Compound & Symmetry & System & Functional & Remark & Result & experiment \\
\hline
NaAg4Cl5 & I4/mmm & +0.75% uniaxial strain along [001] & r²SCAN+D4 & - & strain energy Es 0.183 meV per atom; uniaxial stress (tension positive) 0.365 GPa & - \\
B7P2Bi3Sb2 & #160 & 5 GPa & TASK & - & calculated bandgap energy 0.31 eV & - \\
YCuS2 & #156 & - & PBEsol & - & stiffness matrix element C13 51.39 GPa; stiffness matrix element C33 154.1 GPa; stiffness matrix element C44 26.39 GPa; νH 0.306; vL (polycrystal) 5.396 km s⁻¹; polycrystalline transverse sound velocity 2.851 km s⁻¹ & - \\
NbTa4Mo & #156 & - & PBEsol & - & V/N 17.2 Å^3/atom & - \\
rhombohedral BaTiO3 & R3m & -2.4% uniaxial strain along [1-100] & PBEsol & without LO-TO splitting & top zone-centre optical mode 521 cm⁻¹ & unstrained BaTiO3 (R3m): highest zone-centre phonon = 522 cm⁻¹ (single crystal, Raman scattering) \\
rock-salt gallium(II) telluride & #225 & -1% [111] uniaxial strain & PBEsol & - & V/N 24.3 Å^3/atom & unstrained GaTe (C2/m): volume = 29.94 Å³/atom (diffraction) \\
Na2CoO2 & #166 & - & HSE06 & - & largest single-site spin moment (m_max) 2.889 μ_B & - \\
Cu2HgGeSSe3 & #8 & - & OFR2 & - & V/N 22.0 Å^3/atom & - \\
Co9Ni2Ir & #189 & - & vdW-DF-C09 & - & near-Fermi-level density of states (DOS, window half-width ≈ 0.4 eV) 1.139 states/eV per atom; spin polarisation near the Fermi level -30.98 %; largest single-site spin moment (m_max) 1.634 μ_B & - \\
LiScPd2 & #123 & - & WC & - & near-Fermi-level density of states (DOS, window half-width ≈ 0.4 eV) 0.364 states/eV per atom & - \\
KCoO2 & #129 & (001) in-plane biaxial strain of -2% & HSE06 & not the ground state & perpendicular strain ε⊥ along the (001) normal 1.956 % & - \\
CS14 & R-3m & at 3 GPa & vdW-DF-cx & - & minimum optical phonon frequency ω_min at the Γ point (imaginary modes negative) 47.83 cm⁻¹ & - \\
Sr2Ag & Pnnm & - & OFR2 & - & V/N 42.1 Å^3/atom & - \\
Cu2GaAl & C2/m & - & PBEsol+D3 & - & near-Fermi-level density of states (DOS, window half-width ≈ 0.2 eV) 0.310 states/eV per atom; ⟨vF⟩ 8.916 10⁵ m/s & - \\
ZrSnO4 & #109 & - & r²SCAN & - & density ρ 6.037 g/cm^3; mean nearest-neighbour distance 2.074 angstrom; a 6.814 angstrom; c 6.492 angstrom; average nearest-neighbor distance around Sn (CN = 6) 2.078 angstrom; average nearest-neighbor distance around Zr (CN = 6) 2.104 angstrom & - \\
Nb4TaTi3Si4 & #12 & - & PBEsol & - & calculated bandgap energy 0.00 eV & - \\
ScAu2Cd & #225 & - & rev-vdW-DF2 & doubtful: it includes the strain energy of another functional's geometry & formation energy from the elements -0.62 eV/atom & - \\
SrCaO2 & #141 & - & DD-PBE0 & - & calculated bandgap energy 6.04 eV & - \\
L12 Fe3Pt & - & (110) in-plane biaxial strain of -2.4% & PBEsol & - & minimum optical phonon frequency ω_min at the Γ point (imaginary modes negative) 148.4 cm⁻¹ & - \\
HfZr2Au & #123 & - & PBEsol & - & ΘD (elastic) 257.6 K & - \\
Ba2AgN & #160 & - & AK13 & doubtful & average high-frequency dielectric constant 10.10; directionally averaged long-wavelength refractive index 3.178 & - \\
FeGa & #63 & - & r²SCAN & not the ground state & density ρ 7.885 g/cm^3; mean nearest-neighbour distance 2.434 angstrom; a 2.642 angstrom; unit cell dimension b 9.424 angstrom; c 4.249 angstrom; mean distance between the gallium site and the 2 closest atoms 2.503 angstrom & - \\
Ga3Al2AsSb4 & #44 & +1.5% [010] uniaxial strain, lateral dimensions fixed & evGW0@r²SCAN & - & calculated bandgap energy 0.95 eV & - \\
K2BaSnI6 & R3 & - & MACE-MPA-0 (machine-learned potential) & - & V/N 50.6 Å^3/atom & - \\
HfZrRu2Sb2 & #115 & - & LAK & - & formation energy from the elements -0.61 eV/atom & - \\
Ca2AgAu & Amm2 & - & PET-OMAD-S (machine-learned potential) & without LO-TO splitting & top zone-centre optical mode 198 cm⁻¹ & - \\
MoPdZn2 & #123 & lattice fixed to that of NbPdZn2 & OFR2 & doubtful: it relaxed to a cell whose proportions differ from the given one's by over 8% & near-Fermi-level density of states (DOS, window half-width ≈ 0.2 eV) 0.525 states/eV per atom; ⟨vF⟩ 4.990 10⁵ m/s & - \\
Zr3Te5Se & R3 & - & LDA & - & near-Fermi-level density of states (DOS, window half-width ≈ 0.2 eV) 0.285 states/eV per atom & - \\
Sc5SbBi4 & #71 & - & PBEsol & - & near-Fermi-level density of states (DOS, window half-width ≈ 0.2 eV) 0.204 states/eV per atom; Hill-averaged shear modulus GH 33.96 GPa; E_VRH 87.00 GPa; νH 0.281; vL (polycrystal) 3.830 km s⁻¹; polycrystalline transverse sound velocity 2.114 km s⁻¹ & - \\
Zr2Ni2Sn & Cmmm & - & HSE06 & - & formation energy from the elements -0.58 eV/atom & - \\
HgZn4SSe4 & #160 & - & WC & doubtful: the gap is so narrow that the bands may be inverted & directionally averaged hole effective mass (harmonic mean) 0.171 m_0 & - \\
AgGaSe2O8 & #12 & - & PBEsol & - & incompressibility 43 GPa & - \\